Computed values

HSE run on AgCd2Cu3S4Si2Te4 (space group No. 5) finished: cell volume per atom = 24.4 Å³ per atom
HSE06+D3 run on PtSeS (space group P2/m) finished: cell volume per atom = 20.5 Å³ per atom
r²SCAN run on Ag3Al (space group No. 187) finished: cell volume per atom = 16.8 Å³ per atom
rVV10 run on ReSeTe (space group No. 2) finished: cell volume per atom = 24.4 Å³ per atom
SevenNet-0 (machine-learned potential) run on LaYCd6 (space group P4/mmm) finished: cell volume per atom = 24.6 Å³ per atom
r²SCAN run on TaCrAlC (space group P-6m2) finished: cell volume per atom = 13.1 Å³ per atom
GGA-PBEsol run on Cu2GdO8Y3 (space group No. 38) finished: cell volume per atom = 12.2 Å³ per atom
GGA-PBEsol run on HgSeTeZn (space group No. 5) finished: cell volume per atom = 28.1 Å³ per atom
PET-MAD-S 1.6 (machine-learned potential) run on AuPt2 (space group No. 139) finished: cell volume per atom = 16.1 Å³ per atom
r²SCAN run on NiAg2Cu4 (space group I4mm) finished: cell volume per atom = 12.9 Å³ per atom
SevenNet-0 (machine-learned potential) run on Hf2As (space group P4/nmm) finished: cell volume per atom = 19.3 Å³ per atom
r²SCAN+D4 run on Ag2AsSe3 (space group Imm2) finished: cell volume per atom = 25.4 Å³ per atom
rev-vdW-DF2 run on Br2Cu (space group No. 12) finished: cell volume per atom = 24.7 Å³ per atom; vs experiment: volume = 25.58 Å³/atom (293 K, diffraction)
r²SCAN run on PtNi2Cu3 (space group P3m1) (remark: doubtful) finished: cell volume per atom = 12.1 Å³ per atom
r²SCAN run on ordered Ta0.375Nb0.625Co (space group No. 8) finished: cell volume per atom = 14.1 Å³ per atom
rVV10 run on Co2Te2ClBr (space group Pmm2) finished: cell volume per atom = 23.0 Å³ per atom